DFT results

## trigonal ordered Cd0.5Zn0.5O (P3m1, No. 156), La substitutional on Cd, 1 in 9
DFT (PBE) results
lattice constant a: 3.468 Å
lattice constant c: 5.727 Å
mean distance from the doped site to its 4 nearest neighbours: 2.272 Å
change in volume per atom: 1.952 %

## rhombohedral AlGaMgO4 (R3m, No. 160)
DFT (PBE) results
lattice constant a: 3.174 Å
lattice constant c: 25.60 Å
density: 4.128 g/cm³
mean distance to the nearest neighbour: 1.946 Å
shortest distance between two atoms: 1.832 Å

## triclinic InSb3Se2Te4 (P1, No. 1), P substitutional on Se (next to 1 In and 2 Sb), 1 in 6
PBE+D3(BJ) results
lattice constant a: 4.150 Å
lattice constant b: 7.237 Å
lattice constant c: 9.998 Å
mean distance from the doped site to its 3 nearest neighbours: 2.630 Å
change in volume per atom: -1.494 %

## Ga3Te4 (I41/amd), Ge substituting for Ga (6-fold site), 1 in 12
DFT (PBE) results
lattice constant a: 8.404 Å
lattice constant c: 11.80 Å
mean distance from the doped site to its 6 nearest neighbours: 2.941 Å
change in volume per atom: 0.459 %

## rhombohedral ordered Sn0.25Si0.25Ge0.5 (R3m, No. 160)
DFT (PBE) results
lattice constant a: 4.173 Å
lattice constant c: 20.53 Å

## Ag3Au, (111)-oriented film, about 9 Å thick
DFT (PBEsol) results
lattice constant a: 5.737 Å
mean distance to the nearest neighbour: 2.850 Å
height between the outermost atoms: 6.996 Å

## chalcopyrite CuGaTe2 (I-42d), Co substituting for Cu, under +1.6% of biaxial strain in the (001) plane, 1 in 8
DFT (PBE) results
lattice constant a: 6.193 Å
lattice constant c: 11.95 Å
mean distance from the doped site to its 4 nearest neighbours: 2.542 Å
change in volume per atom: -0.044 %

## trigonal CoFe (P-3m1, No. 164), Ni substitutional on Co, under +1.5% of biaxial strain in the (0001) plane, 12.5% Ni
DFT (PBEsol) results
remark: not the ground state; doubtful
lattice constant a: 2.485 Å
mean distance from the doped site to its 12 nearest neighbours: 2.458 Å

## SnSi7 (P-43m), Ga substituting for Si (next to 3 Si and 1 Sn), 1 in 28
DFT (PBE) results
lattice constant a: 5.619 Å
mean distance from the doped site to its 4 nearest neighbours: 2.466 Å
change in volume per atom: 0.443 %

## trigonal Mn3FeTe4 (P-3m1, No. 164)
DFT (PBEsol) results
lattice constant a: 4.098 Å
lattice constant c: 10.87 Å
density: 7.678 g/cm³
mean distance to the nearest neighbour: 2.668 Å
shortest distance between two atoms: 2.596 Å

## trigonal YScGaN3 (P3m1, No. 156), O substitutional on N (next to 3 Ga and 3 Sc), 1 in 12
DFT (PBE) results
lattice constant a: 3.253 Å
lattice constant c: 7.841 Å
mean distance from the doped site to its 6 nearest neighbours: 2.313 Å
change in volume per atom: -0.129 %

## Sn2GeSi (R3m)
DFT (PBEsol) results
lattice constant a: 4.278 Å
lattice constant c: 21.01 Å

## theta-tantalum nitride (P-6m2, No. 187)
DFT (PBEsol) results
lattice constant a: 2.924 Å
lattice constant c: 2.871 Å
lab value: a = 2.936, c = 2.886 Å (WC type)

## Bi2InSbS2Te4, nanosheet
r2SCAN meta-GGA results
lattice constant a: 4.190 Å
lattice constant b: 7.409 Å
height between the outermost atoms: 6.861 Å

## hexagonal close-packed yttrium
DFT (PBEsol) results
lattice constant a: 3.593 Å
lattice constant c: 5.592 Å
density: 4.722 g/cm³
mean distance to the nearest neighbour: 3.482 Å
shortest distance between two atoms: 3.482 Å
lab value: a = 3.67 Å (hcp, 99.5% pure), density 4.5 g/cm³ (α, 300 K)

## Si3C (P-4m2), under +1.2% of biaxial strain in the (001) plane
DFT (PBEsol) results
lattice constant a: 3.454 Å
lattice constant c: 4.962 Å

## HfNbW2C3 (R3m), Mo substituting for Nb, 1 in 4
DFT (PBE) results
lattice constant a: 3.135 Å
lattice constant c: 30.19 Å
mean distance from the doped site to its 3 nearest neighbours: 2.163 Å
change in volume per atom: -0.869 %

## monoclinic ZnSnSi2O7 (C2, No. 5), B substitutional on Si, 1 in 6
DFT (PBEsol) results
lattice constant a: 6.545 Å
lattice constant b: 8.250 Å
lattice constant c: 4.670 Å
mean distance from the doped site to its 4 nearest neighbours: 1.474 Å
change in volume per atom: -1.911 %

## Bi2VAsO8 (C2)
DFT (PBE) results
lattice constant a: 7.305 Å
lattice constant b: 11.81 Å
lattice constant c: 5.165 Å

## monoclinic CaCH2O3Cl (C2/m, No. 12)
r2SCAN meta-GGA results
lattice constant a: 9.808 Å
lattice constant b: 7.329 Å
lattice constant c: 6.933 Å
lab value: b = 7.38 Å (single crystal, 297 K, single-crystal X-ray diffraction, on the paper's own axes)

## tetragonal ordered Ta0.5Nb0.5Al3 (P4/mmm, No. 123)
DFT (PBE) results
lattice constant a: 3.857 Å
lattice constant c: 8.604 Å

## monoclinic HfTeS2 (P21/m, No. 11)
r2SCAN+D3(BJ) results
lattice constant a: 5.072 Å
lattice constant b: 3.728 Å
lattice constant c: 9.804 Å

## orthorhombic W2Co2BP (Pmn21, No. 31)
DFT (PBEsol) results
lattice constant a: 3.394 Å
lattice constant b: 5.826 Å
lattice constant c: 6.655 Å
density: 13.31 g/cm³
mean distance to the nearest neighbour: 2.227 Å
mean distance from P to its 9 nearest neighbours: 2.382 Å

## tetragonal Co2HfSi2 (I4/mmm, No. 139)
DFT (PBEsol) results
lattice constant a: 3.689 Å
lattice constant c: 9.524 Å